Ti2N (P-3m1, trigonal) was studied in DFT-r2SCAN, where its N(E) within ~0.2 eV of EF equals 0.963 states/eV per atom, its average Fermi velocity equals 2.258 10⁵ m/s, its isotropically averaged Drude plasma energy equals 3.963 eV, its Drude plasma frequency for light polarized in the basal plane equals 3.788 eV, its Drude plasma energy ħω_p along the c axis equals 4.293 eV and its ρ0λ averaged over transport directions equals 8.705 10⁻¹⁶ Ω m².
Cu2GeTe3 (Imm2, orthorhombic) (under biaxial strain of +2% in the (010) plane) was studied in DFT (LDA), where its N(E) within ~0.2 eV of EF equals 0.217 states/eV per atom.
2H-YCuO2 (-1.6% uniaxial strain parallel to [0001]) was studied in DFT-r2SCAN, where its total energy per atom referenced to zero strain equals 2.702 meV per atom and its uniaxial normal stress (compression negative) equals -3.497 GPa.
In experiments on KSnAs (P63mc), the band gap is 0.65 eV (powder, diffuse reflectance). KSnAs (R3m, rhombohedral) was studied in PBEsol0, where its calculated energy band gap equals 1.60 eV.
Within AM05, BaPtBiO6 (P312, trigonal) (-0.5% uniaxial strain parallel to [11-20]) is found to have a calculated energy band gap of 0.00 eV.
Within PET-OMat-S (machine-learned potential), MgCu2ZrTe4 (I-42m, tetragonal) is found to have a bulk modulus K of 44 GPa.
Within DFT-r2SCAN, α-CdP2 (under biaxial strain of +2.4% in the (001) plane) is found to have a lowest q = 0 optical phonon frequency ν_opt (minus sign if imaginary) of 56.88 1/cm.
In the lab, Ti3Pt (Pm-3n) at ambient pressure shows a volume of 15.91 Å³/atom (diffraction). A15 Ti3Pt (4.5 GPa) was studied in DFT (LDA), where its atomic volume equals 14.7 Å³/atom.
Cd5S3SeTe (Imm2) was studied in PET-OMAD-S (machine-learned potential), where its lowest q = 0 optical phonon frequency ν_opt (minus sign if imaginary) equals 28.14 1/cm, its mean κ_lat (T = 300 K) equals 4.287 W/(m·K) and its direction-averaged lattice contribution to the thermal conductivity at 300 K with every element isotopically pure equals 4.353 W/(m·K).
TaNbWRu3 (Pm, monoclinic) was studied in BLYP (remark: doubtful: it includes the strain energy of another functional's geometry), where its formation energy per atom equals -0.14 eV atom⁻¹.
Within DFT-PBEsol, TaSi3C4 (P3m1) is found to have a bulk modulus K of 215 GPa.
Within DFT-HSE06, Pd3Ag2AuO6 (P2/m, monoclinic) is found to have an atomic volume of 13.7 Å³/atom.
Within DFT-r2SCAN, BeZn2SeTe2 (P63mc, hexagonal) is found to have an atomic volume of 24.6 Å³/atom.
MoS3 (Imma, orthorhombic) (under biaxial strain of +2% in the (001) plane) was studied in r²SCAN-L, where its N(E) within ~0.2 eV of EF equals 0.670 states/eV per atom.
Within PET-MAD-S 1.6 (machine-learned potential), Mg2Cd3ZnS6 (P-4m2, tetragonal) is found to have a bulk modulus K of 62 GPa.
Within DFT-r2SCAN, Na2YBiTe4 (P2/m) (-2% biaxial strain in the (100) plane) is found to have a calculated minimum direct energy gap of 1.866 eV.
Within PET-MAD-S 1.6 (machine-learned potential), Al3P2As (Imm2) (remark: without LO-TO splitting) is found to have a highest Γ-point phonon frequency of 429 1/cm.
ordered Mg0.25Zn0.75ZrRh (I4mm, tetragonal) (-2.4% strain along [001], no Poisson relaxation) was studied in DFT-r2SCAN, where its N(E) within ~0.4 eV of EF equals 0.568 states/eV per atom, its total energy per atom referenced to zero strain equals 6.341 meV per atom and its uniaxial normal stress (compression negative) equals -5.285 GPa.
Within DFT-PBEsol, FePt (P4/nmm, tetragonal) (remark: without LO-TO splitting) is found to have a highest Γ-point phonon frequency of 294 1/cm.
ZrCl4 (I-42m) (at 8 GPa) was studied in GLLB-SC, where its calculated minimum direct energy gap equals 6.197 eV.
AgSeO3 (P21/m, monoclinic) (in the AgTeO3 lattice) was studied in DFT-r2SCAN, where its lowest q = 0 optical phonon frequency ν_opt (minus sign if imaginary) equals -303.1 1/cm.
Within DFT-r2SCAN, MnAlSn (Pnma, orthorhombic) (under biaxial strain of +0.8% in the (001) plane) (remark: without LO-TO splitting) is found to have a highest Γ-point phonon frequency of 386 1/cm.
TiVRu2N2 (Imm2, orthorhombic) was studied in PET-OMAD-S (machine-learned potential) (remark: doubtful: the cell is unstable against strain in DFT), where its bulk modulus K equals 242 GPa.
Within DFT-HSE06, Rh3Ag2Sb (P-3m1, trigonal) (under biaxial strain of -1.2% in the (0001) plane) is found to have a N(E) within ~0.2 eV of EF of 0.518 states/eV per atom, a total energy per atom referenced to zero strain of 4.854 meV per atom and a mean in-plane normal stress in the tension-positive convention of -4.357 GPa.